First-principles data

crystal, space group, case, method, remark, result, experiment
CdSnP2, P3m1, -, PET-OMat-S (machine-learned potential), -, bulk modulus 51 GPa, -
tetragonal lanthanum dicarbide, I4/mmm, -, DFT (LDA), -, density of states within about 0.2 eV of the Fermi level 0.292 states/eV per atom; mean Fermi velocity 8.605 10⁵ m/s, -
In2AlN3, Cm, "Si substituting for N (site 2 of 6), 8.33% Si", DFT (r2SCAN), -, lattice constant a 18.08 Å; lattice constant b 3.361 Å; lattice constant c 5.722 Å; mean distance from the doped site to its 4 nearest neighbours 2.384 Å; change in volume per atom 5.556 %, -
TiCrP, P6̄2m, -, DFT (r2SCAN), -, lattice constant a 6.380 Å; lattice constant c 3.230 Å, "a = 6.4, c = 3.29 Å (diffraction)"
Sc₃Al₂N₅, C2/m, -, PET-MAD-S 1.6 (machine-learned potential), -, elastic Debye temperature 958.0 K, -
CuPt-ordered GaAlAs₂, R3m, "(112̄0) face, 6.1 Å thick film", DFT (PBE), -, electron affinity 4.84 eV, -
sinoite (disilicon dinitride oxide), -, -, PBEsol+D3, -, theoretical band gap 5.30 eV, -
germanium diselenide (GeSe₂), P3̄m1, "free-standing 2D crystal, 1L", DFT (LDA), -, density of states within about 0.2 eV of the Fermi level 0.348 states/eV per atom, -
NbSnPtSe₆, -, free-standing 2D crystal, DFT (LDA), doubtful, work function 4.89 eV, -
β-FeB, Pnma, -, DFT (PBEsol), -, volume 7.8 Å³ per atom, "volume 8.23 Å³/atom (300 K, diffraction)"
Zr₅C₂N₃, C2/m, -, PET-MAD-S 1.6 (machine-learned potential), -, shear modulus (Hill average) 157.1 GPa; Young's modulus (Hill average) 378.8 GPa; Poisson's ratio (Hill average) 0.206; longitudinal speed of sound in a polycrystal 7.823 km/s; transverse speed of sound in a polycrystal 4.762 km/s; elastic Debye temperature 674.5 K, -
Hg3Zn3Te5Se, P31m, -, DFT (PBEsol), -, volume 30.2 Å³ per atom, -
NaAg₃I₄, P4̄3m, -, GFN1-xTB (tight binding), -, volume 36.9 Å³ per atom, -
WMoSe2Te2, Pmn21, -, PET-OMat-S+D3(BJ) (machine-learned potential), -, shear modulus (Hill average) 29.98 GPa; Young's modulus (Hill average) 75.69 GPa; Poisson's ratio (Hill average) 0.262, -
chalcopyrite copper indium diselenide, I4̄2d, "(110) face, 4.2 Å thick film", DFT (PBEsol), -, theoretical band gap 1.21 eV, bulk CuInSe2 (I-42d): band gap 1.03 eV
Al4Hf2C5, C2/m, "Mo substituting for Hf, 1 in 6", LAK, -, density of states within about 0.4 eV of the Fermi level 0.176 states/eV per atom, -